Calculated properties

Cs3RbK2P2 [P3m1]; HSE06 hybrid DFT; volume: 41.5 Å3/atom
C16H8F4I2N2O2 [P-1]; r2SCAN+D3(BJ); volume: 12.6 Å3/atom [experimental value: volume = 12.67 Å³/atom (90 K, diffraction)]
CsTl₂NbS₄ [I4̄2m, tetragonal]; PET-OMAD-S (machine-learned potential); volume: 30.1 Å3/atom
Ta₂Nb₇ [C2/m, monoclinic], under 2 GPa pressure; r2SCAN meta-GGA; volume: 17.8 Å3/atom
MnPt₂Ga [Fm3̄m, cubic]; OFR2; volume: 14.5 Å3/atom
Ta₂Ni₃ [P4/nmm, tetragonal], biaxial ε_∥ = -1%, (001) plane; r2SCAN meta-GGA; volume: 13.3 Å3/atom
sodium indate [R3̄m, rhombohedral]; PBEsol+D3; volume: 12.3 Å3/atom
Mo4WAl [C2/m], -1% biaxial strain in the (001) plane; DFT (PBEsol); volume: 15.1 Å3/atom